Ga₃BP₄ (space group #215)
functional: PET-OMAD-S (machine-learned potential)
polycrystalline longitudinal elastic wave velocity vl: 6.420 km s⁻¹
transverse sound velocity vt of the polycrystalline aggregate: 3.616 km s⁻¹
Debye temperature from elastic constants: 460.2 K

NiMo (space group Pm-3m)
functional: EAM (force field)
remark: doubtful: the cell is unstable against strain in DFT
polycrystalline longitudinal elastic wave velocity vl: 5.645 km s⁻¹
transverse sound velocity vt of the polycrystalline aggregate: 2.999 km s⁻¹
Debye temperature from elastic constants: 416.4 K

half-Heusler TaFeSb
functional: PET-OMat-S+D3(BJ) (machine-learned potential)
polycrystalline longitudinal elastic wave velocity vl: 5.040 km s⁻¹
transverse sound velocity vt of the polycrystalline aggregate: 2.770 km s⁻¹
Debye temperature from elastic constants: 357.1 K

ordered Sc₀.₅Al₀.₅N (space group #156), -4.5% (0001) biaxial strain
functional: DFT-PBEsol
polycrystalline longitudinal elastic wave velocity vl: 8.780 km s⁻¹
transverse sound velocity vt of the polycrystalline aggregate: 3.999 km s⁻¹
Debye temperature from elastic constants: 590.3 K

Ba₃Zn₂Cd intermetallic (space group #164)
functional: DFT (LDA)
polycrystalline longitudinal elastic wave velocity vl: 2.984 km s⁻¹
transverse sound velocity vt of the polycrystalline aggregate: 1.722 km s⁻¹
Debye temperature from elastic constants: 180.3 K

B₄P₃N (space group #215)
functional: PET-OMat-S (machine-learned potential)
polycrystalline longitudinal elastic wave velocity vl: 11.64 km s⁻¹
transverse sound velocity vt of the polycrystalline aggregate: 7.617 km s⁻¹
Debye temperature from elastic constants: 1144 K

Al4PN3 (space group P-43m)
functional: DFT-PBEsol
polycrystalline longitudinal elastic wave velocity vl: 9.440 km s⁻¹
transverse sound velocity vt of the polycrystalline aggregate: 5.263 km s⁻¹
Debye temperature from elastic constants: 749.3 K

3C-SiC, ε_[001] = +2%, uniaxial
functional: DFT-PBEsol
polycrystalline longitudinal elastic wave velocity vl: 12.01 km s⁻¹
transverse sound velocity vt of the polycrystalline aggregate: 7.609 km s⁻¹
Debye temperature from elastic constants: 1140 K
measured: SiC (P63mc): transverse speed of sound = 7.64 km/s (ceramic, pressureless sintered Enhanced Hexoloy, residual porosity, density 3.156 g/cm3, ultrasonic); unstrained SiC (3C, F-43m): Debye temperature = 1200 K (300 K); unstrained SiC (cubic, F-43m): longitudinal speed of sound = 11.2 km/s

ordered Mg₀.₅Zn₀.₅O (space group #187), -1% (0001) biaxial strain
functional: DFT-PBEsol
polycrystalline longitudinal elastic wave velocity vl: 6.900 km s⁻¹
transverse sound velocity vt of the polycrystalline aggregate: 3.330 km s⁻¹
Debye temperature from elastic constants: 500.3 K

Sr₃PbF₈ (strontium lead fluoride) (space group #221)
functional: DFT-PBEsol
polycrystalline longitudinal elastic wave velocity vl: 4.690 km s⁻¹
transverse sound velocity vt of the polycrystalline aggregate: 2.438 km s⁻¹
Debye temperature from elastic constants: 320.7 K

TiCu2Al (space group Fm-3m)
functional: PET-OMAD-S (machine-learned potential)
polycrystalline longitudinal elastic wave velocity vl: 5.599 km s⁻¹
transverse sound velocity vt of the polycrystalline aggregate: 2.820 km s⁻¹
Debye temperature from elastic constants: 398.2 K

Ta₂VCN₂ (space group #38)
functional: DFT-PBEsol
polycrystalline longitudinal elastic wave velocity vl: 6.875 km s⁻¹
transverse sound velocity vt of the polycrystalline aggregate: 3.892 km s⁻¹
Debye temperature from elastic constants: 581.2 K

YGaN2 (space group P3m1), -2% biaxial strain in the (0001) plane
functional: DFT-PBEsol
polycrystalline longitudinal elastic wave velocity vl: 5.834 km s⁻¹
transverse sound velocity vt of the polycrystalline aggregate: 2.484 km s⁻¹
Debye temperature from elastic constants: 344.0 K

Ti₂MoB₆ (titanium molybdenum boride) (space group #166)
functional: DFT-PBEsol
polycrystalline longitudinal elastic wave velocity vl: 10.51 km s⁻¹
transverse sound velocity vt of the polycrystalline aggregate: 6.665 km s⁻¹
Debye temperature from elastic constants: 1074 K

ordered Hf₀.₅Zr₀.₅Ni₂Si₂ (space group #65)
functional: DFT-PBEsol
polycrystalline longitudinal elastic wave velocity vl: 6.315 km s⁻¹
transverse sound velocity vt of the polycrystalline aggregate: 3.388 km s⁻¹
Debye temperature from elastic constants: 475.1 K

rock-salt PbSe (space group #225)
functional: DFT-PBEsol
polycrystalline longitudinal elastic wave velocity vl: 3.337 km s⁻¹
transverse sound velocity vt of the polycrystalline aggregate: 1.878 km s⁻¹
Debye temperature from elastic constants: 203.7 K
measured: longitudinal speed of sound = 3220 m/s (NaCl type), transverse speed of sound = 1.76 km/s (NaCl type), Debye temperature = 138 K (200 K, calorimetric)

CaO (calcium oxide)
functional: DFT-PBE
polycrystalline longitudinal elastic wave velocity vl: 7.876 km s⁻¹
transverse sound velocity vt of the polycrystalline aggregate: 4.743 km s⁻¹
Debye temperature from elastic constants: 646.4 K
measured: longitudinal speed of sound = 8.118 km/s (rock salt, 298 K, Hill average of single-crystal constants, ultrasonic pulse), transverse speed of sound = 4.905 km/s (300 K, isotropic average from elastic moduli), Debye temperature = 673 K (rock salt, 298 K, from elastic constants, Hill average, pulse ultrasonics)

ZnGeN₂ (space group #166), -1.2% (0001) biaxial strain
functional: DFT-PBEsol
polycrystalline longitudinal elastic wave velocity vl: 7.193 km s⁻¹
transverse sound velocity vt of the polycrystalline aggregate: 3.864 km s⁻¹
Debye temperature from elastic constants: 610.7 K

InP (indium phosphide)
functional: DFT-PBEsol
polycrystalline longitudinal elastic wave velocity vl: 4.811 km s⁻¹
transverse sound velocity vt of the polycrystalline aggregate: 2.605 km s⁻¹
Debye temperature from elastic constants: 294.7 K
measured: longitudinal speed of sound = 5.13 km/s, transverse speed of sound = 3.1 km/s, Debye temperature = 321 K (zincblende, 0 K)

rock-salt TiB (space group Fm-3m)
functional: PET-OMAD-S (machine-learned potential)
polycrystalline longitudinal elastic wave velocity vl: 7.720 km s⁻¹
transverse sound velocity vt of the polycrystalline aggregate: 3.898 km s⁻¹
Debye temperature from elastic constants: 579.6 K
measured: TiB (Pnma): Debye temperature = 662 K (calorimetric, traces of TiB2, low-temperature specific heat)

Be₅Co intermetallic (space group #216)
functional: PET-OMAD-S (machine-learned potential)
polycrystalline longitudinal elastic wave velocity vl: 9.091 km s⁻¹
transverse sound velocity vt of the polycrystalline aggregate: 5.657 km s⁻¹
Debye temperature from elastic constants: 931.3 K

cubic PbF₂
functional: DFT-PBEsol
polycrystalline longitudinal elastic wave velocity vl: 3.711 km s⁻¹
transverse sound velocity vt of the polycrystalline aggregate: 1.740 km s⁻¹
Debye temperature from elastic constants: 226.5 K
measured: longitudinal speed of sound = 3.431 km/s (fluorite, 300 K, Hill average of single-crystal elastic constants, ultrasonic pulse), transverse speed of sound = 1.72 km/s (fluorite, polycrystal), Debye temperature = 225 K (cubic, single crystal)

half-Heusler TiNiSi
functional: PET-OMat-S (machine-learned potential)
polycrystalline longitudinal elastic wave velocity vl: 7.089 km s⁻¹
transverse sound velocity vt of the polycrystalline aggregate: 4.181 km s⁻¹
Debye temperature from elastic constants: 566.2 K

CdO (space group Fm-3m)
functional: DFT-PBEsol
polycrystalline longitudinal elastic wave velocity vl: 5.088 km s⁻¹
transverse sound velocity vt of the polycrystalline aggregate: 2.451 km s⁻¹
Debye temperature from elastic constants: 348.5 K
measured: Debye temperature = 255 K (NaCl structure, diffraction, divalent-ion scattering factors, X-ray Debye-Waller factors)

In₄P₃Bi (space group #215)
functional: PET-OMAD-S (machine-learned potential)
polycrystalline longitudinal elastic wave velocity vl: 3.885 km s⁻¹
transverse sound velocity vt of the polycrystalline aggregate: 2.034 km s⁻¹
Debye temperature from elastic constants: 222.7 K

Ga₂AlNP₂ (space group #44)
functional: DFT-PBEsol
polycrystalline longitudinal elastic wave velocity vl: 6.806 km s⁻¹
transverse sound velocity vt of the polycrystalline aggregate: 3.852 km s⁻¹
Debye temperature from elastic constants: 500.0 K

pyrite-type RuSe₂, at p = 1.5 GPa
functional: PET-OMAD-S (machine-learned potential)
polycrystalline longitudinal elastic wave velocity vl: 5.885 km s⁻¹
transverse sound velocity vt of the polycrystalline aggregate: 3.510 km s⁻¹
Debye temperature from elastic constants: 449.3 K

cubic ZrN
functional: PET-OMAD-S (machine-learned potential)
polycrystalline longitudinal elastic wave velocity vl: 7.513 km s⁻¹
transverse sound velocity vt of the polycrystalline aggregate: 4.251 km s⁻¹
Debye temperature from elastic constants: 618.6 K
measured: Debye temperature = 515 K (calorimetric, heat capacity)

ordered InSb₀.₂₅As₀.₇₅ (space group #215)
functional: DFT-PBEsol
polycrystalline longitudinal elastic wave velocity vl: 3.844 km s⁻¹
transverse sound velocity vt of the polycrystalline aggregate: 2.052 km s⁻¹
Debye temperature from elastic constants: 220.0 K

half-Heusler MgAuSn (space group F-43m)
functional: PET-OMAD-S (machine-learned potential)
polycrystalline longitudinal elastic wave velocity vl: 3.635 km s⁻¹
transverse sound velocity vt of the polycrystalline aggregate: 1.899 km s⁻¹
Debye temperature from elastic constants: 225.8 K

zinc-blende ZnO, +3% (111) biaxial strain
functional: DFT-PBEsol
polycrystalline longitudinal elastic wave velocity vl: 5.693 km s⁻¹
transverse sound velocity vt of the polycrystalline aggregate: 2.767 km s⁻¹
Debye temperature from elastic constants: 402.4 K
measured: unstrained ZnO (P63mc): longitudinal speed of sound = 5.96 km/s (Voigt-Reuss-Hill average of measured elastic constants), transverse speed of sound = 2835 m/s (ceramic, microwave sintered, extrapolated to zero porosity, ultrasonic velocity), Debye temperature = 419 K (298 K, from elastic constants, sound velocities)

β-HgS (space group F-43m)
functional: DFT (LDA)
polycrystalline longitudinal elastic wave velocity vl: 3.357 km s⁻¹
transverse sound velocity vt of the polycrystalline aggregate: 1.421 km s⁻¹
Debye temperature from elastic constants: 164.3 K
measured: HgS (cinnabar, P3121): longitudinal speed of sound = 2.4 km/s, transverse speed of sound = 1.27 km/s; HgS (phase not stated): Debye temperature = 152 K (calorimetric, extrapolated to 0 K)